{"formula": "tetragonal HfO2", "case": "at a pressure of 8 GPa", "experimental value": "HfO2 (monoclinic, P21/c) at ambient pressure: band gap 5.7 eV", "xc": "WC+SOC", "calculated Eg [eV]": 4.5}
{"formula": "Cd3SSeTe", "sg": "Cm", "case": "Cm-type order, 57% pairs of dissimilar atoms", "xc": "HSE06@PBE", "calculated Eg [eV]": 1.3}
{"formula": "Ir2PtCuAl8", "sg": "C222", "xc": "GGA-PBE", "calculated Eg [eV]": 0.0}
{"formula": "ordered CuCl0.5I0.5", "sg": "P3m1", "xc": "GW (G0W0@PBE)", "calculated Eg [eV]": 1.1}
{"formula": "KZn2Ga", "sg": "F-43m", "xc": "r²SCAN", "calculated Eg [eV]": 0.0}
{"formula": "ordered W0.5Mo0.5SSe", "sg": "P-6m2", "case": "biaxially strained by -1% in the (0001) plane", "experimental value": "W0.5Mo0.5SSe (alloy, P63/mmc): optical gap 1.74 eV (nanostructure, UV-Vis absorbance)", "xc": "GW (G0W0@PBE)", "calculated Eg [eV]": 1.3}
{"formula": "NbMoRhCo", "sg": "Pmmm", "case": "at a pressure of 7.5 GPa", "xc": "GGA-PBEsol", "calculated Eg [eV]": 0.0}
{"formula": "ordered Sn0.25Ge0.75", "sg": "C2/m", "xc": "DFT-LDA", "calculated Eg [eV]": 0.0}
{"formula": "ZrTa5C6", "sg": "P2/m", "xc": "GGA-PBEsol", "calculated Eg [eV]": 0.0}
{"formula": "GaBNP", "sg": "P-6m2", "xc": "HSE03", "calculated Eg [eV]": 0.6}
{"formula": "HfZrN2O", "sg": "Cm", "case": "biaxially strained by +1.5% in the (010) plane", "xc": "GGA-PBEsol", "calculated Eg [eV]": 1.7}
{"formula": "3R-MoSSe", "sg": "R3m", "case": "biaxially strained by -3% in the (0001) plane", "experimental value": "MoSSe (Janus 1H monolayer, P3m1): optical gap 1.75 eV (monolayer, 77 K, photoluminescence)", "xc": "optB88-vdW", "calculated Eg [eV]": 1.0}
{"formula": "3C-SiC", "sg": "F-43m", "case": "uniaxially strained by +1.2% along [001]", "experimental value": "unstrained SiC (3C, F-43m): band gap 2.4 eV (300 K)", "xc": "WC", "calculated Eg [eV]": 1.2}
{"formula": "Al3PAs2", "sg": "P3m1", "xc": "HSE06@PBE", "calculated Eg [eV]": 2.0}
{"formula": "SnAsBr", "sg": "P3m1", "xc": "r²SCAN", "calculated Eg [eV]": 0.6}
{"formula": "TaNbCN", "sg": "Pm", "xc": "GGA-PBE", "calculated Eg [eV]": 0.0}
{"formula": "ordered Mg0.5Zn0.5O", "sg": "P3m1", "case": "biaxially strained by +3% in the (11-20) plane, cell otherwise fixed", "experimental value": "Mg0.5Zn0.5O (alloy): band gap 4.5 eV (film, metastable solid solution)", "xc": "HSE06@PBE", "calculated Eg [eV]": 3.3}
{"formula": "ordered W0.25Mo0.75Te2", "sg": "P-6m2", "xc": "rVV10", "calculated Eg [eV]": 0.7}
{"formula": "Ba2ZrSnO6", "sg": "Fm-3m", "experimental value": "BaZr0.5Sn0.5O3 (alloy, Pm-3m): band gap 4.2 eV (UV-vis diffuse reflectance at room temperature)", "xc": "HSEsol", "calculated Eg [eV]": 5.9}
{"formula": "CuAu-ordered In0.5Ga0.5P", "experimental value": "In0.5Ga0.5P (alloy, F-43m): band gap 1.9 eV (298 K, direct, random alloy (disordered Ga/In))", "xc": "HSE", "calculated Eg [eV]": 1.6}
{"formula": "AuGaSe2", "sg": "P3m1", "xc": "HSE", "calculated Eg [eV]": 0.0}
{"formula": "FeNi3AgAl3", "sg": "P4mm", "xc": "DFT-LDA", "calculated Eg [eV]": 0.0}
{"formula": "S", "sg": "P3_121", "case": "biaxially strained by +2.25% in the (0001) plane, cell otherwise fixed", "experimental value": "unstrained S (native sulfur, Fddd): band gap 2.6 eV (approximate)", "xc": "PBE+D3", "calculated Eg [eV]": 2.2}
{"formula": "YSc5N6", "sg": "P-3m1", "xc": "r²SCAN", "calculated Eg [eV]": 0.2}